Formula, Space group, Case, measured, Functional, Remark, Result
BaRbSb, P4/nmm, -, -, r2SCAN meta-GGA, -, "wavenumber of the lowest-lying optical phonon at the Brillouin zone centre (negative if imaginary) 43.31 cm⁻¹; κl,avg (300 K) 1.331 W m-1 K-1; κ_lat ⊥ c at room temperature 1.481 W m-1 K-1; c-axis lattice thermal conductivity at room temperature 1.032 W m-1 K-1; Tr(κL)/3 at room temperature with zero isotopic mass variance 1.335 W m-1 K-1"
Sn5GeSi3C, Cm, at 1 GPa, -, r²SCAN+SOC, -, DOS within ~0.2 eV of EF 0.046 states/eV per atom
GaRbSbH, P3m1, -, -, GGA-PBEsol, doubtful, direction-averaged optical dielectric constant 10.54; orientationally averaged refractive index in the long-wavelength limit 3.247
SnNiSc, F-43m, -, -, r2SCAN meta-GGA, -, bulk modulus 104 GPa
Ni2HfGe, P63/mmc, -, -, GGA-PBEsol, -, DOS within ~0.2 eV of EF 0.657 states/eV per atom; GH 90.10 GPa; VRH Young's modulus 232.8 GPa; stiffness matrix element C11 318.5 GPa; stiffness matrix element C12 149.3 GPa; stiffness matrix element C13 110.2 GPa
Al2Se3, Imm2, -, -, GGA-PBEsol, without LO-TO splitting, highest optical phonon frequency at Γ 409 cm⁻¹
HfBC, P63/mmc, -, -, r2SCAN meta-GGA, -, volume 9.4 A^3/atom
WO3, Pbcn, -, -, HSE06 hybrid DFT, -, wavenumber of the lowest-lying optical phonon at the Brillouin zone centre (negative if imaginary) 40.97 cm⁻¹
Ruddlesden-Popper Sr2TiO4, I4/mmm, -, "highest zone-centre phonon = 578 cm⁻¹ (powder, Raman)", r2SCAN meta-GGA, without LO-TO splitting, highest optical phonon frequency at Γ 563 cm⁻¹
CdCsCl3, P63/mmc, in the FrCdCl3 lattice, -, GGA-PBEsol, without LO-TO splitting, highest optical phonon frequency at Γ 246 cm⁻¹
SnSe2, R-3m, at 1.5 GPa, "SnSe2 (trigonal, P-3m1) at ambient pressure: density = 6.01 g/cm³", r²SCAN+rVV10, -, a-axis lattice constant 3.800 Å; c-axis lattice parameter 18.34 Å; theoretical density 6.010 g/cm3; mean nearest-neighbour distance 2.699 Å; distance from selenium to the closest atom in its first coordination shell 2.699 Å; longest Se–neighbour distance in the first coordination sphere 2.699 Å
ordered GaP0.2As0.8, I-4m2, -0.8% biaxial strain parallel to (001), -, HSE06 hybrid DFT, -, volume 22.2 A^3/atom